First-principles data

At the r2SCAN meta-GGA level, lithium bismuth iodide (Li3Bi5I12) (R3, no. 146) shows a formation energy of -0.70 eV per atom.
According to rev-vdW-DF2, RaBaH4 (Pmc21) has a formation energy of -0.53 eV per atom.
At the vdW-DF-cx level, TlBiOF2 (P4/nmm, no. 129) shows a formation energy of -1.80 eV per atom.
According to r2SCAN meta-GGA, lanthanum carbide (La2C) (R-3m, no. 166) has a formation energy of -0.22 eV per atom.
According to DFT (PBE), AlB2-type BaGa2 (P6/mmm, no. 191) has a formation energy of -0.48 eV per atom.
At the r2SCAN meta-GGA level, wurtzite beryllium telluride shows a formation energy of -0.46 eV per atom.
According to r²SCAN+rVV10, InGeAsO6 (P312, no. 149) has a formation energy of -1.76 eV per atom.
According to r²SCAN+D4, NbO2F (niobium dioxyfluoride) (Pma2, no. 28) has a formation energy of -3.09 eV per atom.
According to r2SCAN meta-GGA, UMoO6 (R3) has a formation energy of -2.57 eV per atom. Measurements on UMoO6 (P21/c) find a formation enthalpy of -1972 kJ/mol (give or take 0.017, at 298 K, by scanning calorimetry of its decomposition).
At the HSE06+D3 level, intermetallic RbLi2Bi (Pmmn, no. 59) shows a formation energy of -0.60 eV per atom.
At the r2SCAN meta-GGA level, LaCo2B2C (I4/mmm) shows a formation energy of -0.29 eV per atom.
According to r²SCAN+rVV10, lanthanum iridium boride (LaIr3B2) (P6/mmm, no. 191) has a formation energy of -0.70 eV per atom.
At the r²SCAN+rVV10 level, Y2GaTaO7 (Imma) shows a formation energy of -3.33 eV per atom.
At the r2SCAN meta-GGA level, lead yttrium fluoride (PbYF7) (P21, no. 4) shows a formation energy of -3.15 eV per atom.
According to r2SCAN meta-GGA, Na3VO4 (P-421c) has a formation energy of -2.30 eV per atom. In the lab, Na3VO4 (phase not stated) shows a formation enthalpy of -420 kcal/mol, or -2.28 eV/atom (298 K).
According to r2SCAN meta-GGA, zirconium tantalum tungsten carbide (ZrTa2WC4) (Cmmm, no. 65) has a formation energy of -0.58 eV per atom.